crystal & symmetry & system & method & remark & result & observed \\
\hline
LiIrSn4 & I4/mcm & - & HSE06+SOC & - & undoped Seebeck coefficient with scattering by density of states (300 K) -3 μV/K; undoped Seebeck coefficient with scattering by density of states (600 K) 16 μV/K; undoped Seebeck coefficient with scattering by density of states (900 K) 33 μV/K & - \\
Sn$_4$RuMg & I4/mcm & p-type carriers & r²SCAN+SOC & The undoped crystal's own electrons and holes change the coefficient by 10 μV/K or more up to 10²¹ per cm³ at 300 K, up to 10²¹ at 600 K and up to 10²¹ at 900 K, and the second set's often at heavier doping and lower temperature too. Those values, of which some even have their sign reversed, hang on the overlap, and on giving electrons and holes the same relaxation time. HSE06 gives these bands no gap & Seebeck coefficient at 300 K (doping 1e+18 per cm³) -1 μV/K; Seebeck coefficient at 300 K (doping 1e+19 per cm³) -1 μV/K; Seebeck coefficient at 300 K (doping 1e+20 per cm³) 3 μV/K; Seebeck coefficient at 300 K (doping 1e+21 per cm³) 9 μV/K & - \\
In2Se3 & Cc & at 600 K & r²SCAN+rVV10 & - & lattice thermal conductivity within one 100 nm grain (a) 0.89 W/(m K); lattice thermal conductivity within one 100 nm grain (b) 0.67 W/(m K); lattice thermal conductivity within one 100 nm grain (c) 0.95 W/(m K) & - \\
HoCd3 & Cmcm & - & DFT-r2SCAN & - & phonon energy below which half of the resistivity at 77 K lies 8.7 meV & - \\
AlInAg$_2$Se$_4$ & I$\bar{4}$ & - & r²SCAN+rVV10 and r²SCAN & - & largest clamped film e31f 0.39 C/m²; largest harvesting figure 1.8 GPa & - \\
CaSr$_3$Te$_4$ & Cmmm & 300 K & r²SCAN+rVV10 & - & median free path (heat carriers) 34 nm; median speed (heat carriers) 1.8 km/s; median lifetime (heat carriers) 18 ps & - \\
Re$_2$O$_{13}$S$_2$ & Pba2 & - & DFT-r2SCAN & - & powder d 7.11 pm/V; largest d with pump and harmonic polarised alike 9.58 pm/V; Miller ratio 0.660 pm/V & - \\
SnCa$_6$O$_8$ & Fm$\bar{3}$m & - & DFT-r2SCAN & without LO-TO splitting & top optical phonon 544 cm⁻¹ & - \\
Ta$_2$Ba$_4$O$_9$ & P6$_3$/m & - & DFT-HSE06 & - & electronic permittivity 3.46; refractive index 1.86; birefringence 0.102; reflectance below the gap 0.091; electronic polarisability 28.6 Å³ per formula unit & - \\
Bi$_2$Ge$_3$O$_9$ & P6$_3$/m & - & DFT-r2SCAN & - & static permittivity 10.8 & static permittivity 9.7 (polycrystal, microwave dielectric measurement) \\
Sr2Mg(BO3)2 & C2/m & at 300 K & DFT-r2SCAN & - & lattice thermal conductivity within one 100 nm grain (a) 3.8 W/(m K); lattice thermal conductivity within one 100 nm grain (b) 3.9 W/(m K); lattice thermal conductivity within one 100 nm grain (c) 2.8 W/(m K) & - \\
CsTbS2 & R-3m & - & r²SCAN and r²SCAN+rVV10 & - & electronic permittivity 4.68; ionic permittivity 7.10; refractive index 2.16; birefringence 0.144; reflectance below the gap 0.135; electronic polarisability 15.2 Å³ per formula unit & - \\